First-principles data

cubic CaPdAu4 (F-43m) / HSE06 / enthalpy of formation -0.44 eV atom⁻¹
monoclinic ordered Ti2In0.5Ga0.5 (C2/m) / MS-B86bl / cell volume per atom 17.4 Å³ per atom
trigonal Lu2ZrN3 (P-3m1) / SevenNet-l3i5 (machine-learned potential) / max. Γ phonon freq. (computed cell) 556.8 cm-1
zircon-type LuVO4, +2.4% strain along [001], no Poisson relaxation / PBEsol (remark: without LO-TO splitting) / highest phonon wavenumber at q = 0 (without LO–TO splitting) 888 cm-1; vs experiment: unstrained LuVO4 (I41/amd): highest zone-centre phonon 901 cm⁻¹ (Raman)
TiNbTaN3 (Cm) / PBEsol / density 9.802 g cm⁻³ / average nearest-neighbor distance ⟨dNN⟩ 2.172 Å / lattice parameter a 7.539 Å / unit-cell parameter b 2.913 Å / c-axis lattice parameter 5.759 Å / lattice angle β of the conventional cell 103.0 °
orthorhombic GdScO3, +3% strain along [100], no Poisson relaxation / PBEsol (remark: doubtful) / strain energy Es 10.67 meV per atom
orthorhombic K2MgH3F (Immm), at 3 GPa / r²SCAN / cell volume per atom 14.2 Å³ per atom
triclinic SbP3O4F4 (P1) / rev-vdW-DF2 / calculated Eg 3.34 eV